DFT results

compound	space group	system	measured	functional	remark	result
hexagonal ScPtIn	P-62m, No. 189	no spin	-	DFT (r2SCAN)	-	heat of formation -1.0 eV per atom
monoclinic RbBaNiO3	P21/m, No. 11	-	-	r2SCAN+U	-	average volume per atom 19 Å3/atom
tetragonal NaNiInF6	P42nm, No. 102	-	-	r2SCAN+U	the magnetic order is undecided	magnetic moment per atom 0.2 μB per atom
tetragonal SrBiO2Cl	P4/mmm, No. 123	-	-	r2SCAN+rVV10	-	magnetic moment per atom 0.0 μB per atom
coesite (SiO2)	C2/c	-	density 2270 kg/m³ (α tridymite); SiO2 (P42/mnm): optical gap 8.75 eV (single crystal, 290 K, optical absorption threshold)	r2SCAN0	-	calculated lowest direct bandgap 9.19 eV; ρ_calc 2.94 g/cm^3; formation energy with respect to competing phases 15 meV per atom
trigonal LuCuTe2	P3m1, No. 156	-	-	DFT (r2SCAN)	-	magnetic moment per atom 0.0 μB per atom
monoclinic LuScSnI2	P2/m, No. 10	-	-	hybrid DFT (HSE06)	-	calculated lowest direct bandgap 0.22 eV
monoclinic SeOBr2	C2/c, No. 15	-	-	r2SCAN+D4	-	average volume per atom 28 Å3/atom